First-principles data

## Ba2LaNbO6 [C2/m, No. 12]
DFT-r2SCAN results
ε(0): 47.5
observed: static permittivity = 45 (Hakki-Coleman resonator)